Simulation summary

We ran optB88-vdW on Ru₂Si (space group Fm-3m) and found that its DOS within ~0.2 eV of EF is 1.151 states/eV per atom and its mean magnitude of the group velocity on the Fermi surface is 4.760 10⁵ m/s. When GaCo₃Sc₂ (space group R-3m) is calculated with optPBE-vdW, the DOS within ~0.2 eV of EF is 1.206 states/eV per atom. We ran mBEEF on Hf3TiIr4 (space group Imm2) (-1.5% biaxial strain in the (100) plane, other dimensions held) and found that its DOS within ~0.2 eV of EF is 0.603 states/eV per atom, its E(ε) − E(0) is 13.01 meV/atom and its mean biaxial stress (tension positive) is -8.633 GPa. We ran r²SCAN on Nb₅Hf₂ (space group R-3m) and found that its DOS within ~0.2 eV of EF is 1.395 states/eV per atom. We ran r2SCAN+D3(BJ)-ATM+SOC on YRhC2 (space group Amm2) and found that its DOS within ~0.2 eV of EF is 0.180 states/eV per atom. When Sr2Pd3Ge (space group R-3m) is calculated with vdW-DF-cx, the DOS within ~0.2 eV of EF is 0.464 states/eV per atom. When dhcp palladium (space group P6₃/mmc) (+1.6% uniaxial deformation along [11-20], cell otherwise fixed) is calculated with HSE12s, the DOS within ~0.2 eV of EF is 1.112 states/eV per atom, the mean magnitude of the group velocity on the Fermi surface is 3.815 10⁵ m/s, the E(ε) − E(0) is -10.83 meV/atom and the σ (uniaxial, tension positive) is -0.708 GPa. We ran HSE on ScZn2Al (space group P4/mmm) and found that its DOS within ~0.2 eV of EF is 0.500 states/eV per atom and its mean magnitude of the group velocity on the Fermi surface is 6.670 10⁵ m/s. When HfSi₃CGe₃ (space group R3m) is calculated with optB86b-vdW, the DOS within ~0.2 eV of EF is 0.113 states/eV per atom. We ran r²SCAN on TiPdCu2 (space group Pmmn) and found that its DOS within ~0.2 eV of EF is 0.587 states/eV per atom. We ran GGA-PBEsol on InCu₄Mg (space group F-43m) (at the lattice parameters of YCu₄In) and found that its DOS within ~0.2 eV of EF is 0.469 states/eV per atom. When L11 AgPt is calculated with HISS, the DOS within ~0.2 eV of EF is 0.297 states/eV per atom and the mean magnitude of the group velocity on the Fermi surface is 11.58 10⁵ m/s. When silicon carbide (space group Cm) is calculated with TASK, the DOS within ~0.2 eV of EF is 0.133 states/eV per atom. When SnGe5 (space group Imm2) (+4.5% biaxial strain in the (010) plane) is calculated with GGA-PBEsol, the DOS within ~0.2 eV of EF is 0.079 states/eV per atom, the E(ε) − E(0) is 37.98 meV/atom and the mean biaxial stress (tension positive) is 5.099 GPa. We ran HSE on VHfN₂ (space group Pmmn) (at the lattice parameters of HfTiN₂) and found that its DOS within ~0.2 eV of EF is 0.285 states/eV per atom. We ran r²SCAN on bcc tungsten (+2.25% uniaxial deformation along [110], cell otherwise fixed) and found that its DOS within ~0.2 eV of EF is 0.402 states/eV per atom, its mean magnitude of the group velocity on the Fermi surface is 8.346 10⁵ m/s, its directionally averaged bare plasma frequency is 7.263 eV, its directionally averaged resistivity–mean free path product is 9.329 10⁻¹⁶ Ω m², its E(ε) − E(0) is 11.78 meV/atom and its σ (uniaxial, tension positive) is 10.47 GPa. In experiments on W (Im-3m), the product of resistivity and mean free path is 10.1 10⁻¹⁶ Ω m² (film, by Fuchs' model, Fuchs-Sondheimer fit of resistivity against thickness). In experiments on unstrained W (Im-3m), the plasma energy is 7 eV (infrared surface-wave interferometry). When Zr₂P₂O (space group C2/m) (-2% (100) biaxial strain) is calculated with HISS+SOC, the DOS within ~0.2 eV of EF is 0.078 states/eV per atom, the E(ε) − E(0) is 11.69 meV/atom and the mean biaxial stress (tension positive) is -5.079 GPa. We ran HSE on Pd2ZnAl (space group P4/mmm) and found that its DOS within ~0.2 eV of EF is 0.292 states/eV per atom, its mean magnitude of the group velocity on the Fermi surface is 9.312 10⁵ m/s, its Hill-averaged shear modulus GH is 38.04 GPa, its Hill-averaged Young's modulus is 105.3 GPa, its elastic tensor component C11 is 171.5 GPa and its elastic tensor component C12 is 143.7 GPa. When Sc₃GeSe₂ (space group Immm) (+3% uniaxial deformation along [100], cell otherwise fixed) is calculated with HSE12, the DOS within ~0.2 eV of EF is 0.246 states/eV per atom, the E(ε) − E(0) is 8.642 meV/atom and the σ (uniaxial, tension positive) is 4.380 GPa. We ran GGA-PBEsol on Ag₂Rh₃Sb (space group P-3m1) and found that its DOS within ~0.2 eV of EF is 0.880 states/eV per atom. We ran LDA on PtTe (space group R-3m) (+1.6% biaxial strain in the (0001) plane) and found that its DOS within ~0.2 eV of EF is 0.480 states/eV per atom and its mean magnitude of the group velocity on the Fermi surface is 7.795 10⁵ m/s. We ran HSE on Mg4RhAu (space group P4/mmm) and found that its DOS within ~0.2 eV of EF is 0.203 states/eV per atom. We ran HSE on TlTa₃ (space group P4/mmm) (pressure: 1.5 GPa) and found that its DOS within ~0.2 eV of EF is 0.384 states/eV per atom and its mean magnitude of the group velocity on the Fermi surface is 4.317 10⁵ m/s. When Al₃CuNi₂ (space group P-3m1) (at the lattice parameters of Pd₂CuAl₃) is calculated with LDA, the DOS within ~0.2 eV of EF is 0.282 states/eV per atom.